First-principles data

We ran DFT-r2SCAN on pyrite-type tin dioxide and found that its atomic volume is 11.1 A^3/atom. In the lab, SnO2 (P42/mnm) shows a volume of 11.92 Å³/atom (diffraction).
When monoclinic La2AcTaNb2O12 in Cc is calculated with at 0 K, r2SCAN, the largest clamped electro-optic coefficient is 77.00 pm/V, the clamped (n³r)_max is 841.0 pm/V and the maximum clamped EO figure of merit n³r/εr (εr in the field direction) is 8.02 pm/V.
We ran fully quasi-harmonic phonons in HSE06 (with r2SCAN's k-mesh correction) on cubic SrLa2O4 in Fd-3m and found that its mean linear thermal expansivity at T = 300 K from fully quasi-harmonic HSE06 phonons is 8.0 ppm/°C.
When tetragonal BaSr8La3O12 in P4/mmm is calculated with DFT-r2SCAN, the bulk modulus B is 102 GPa.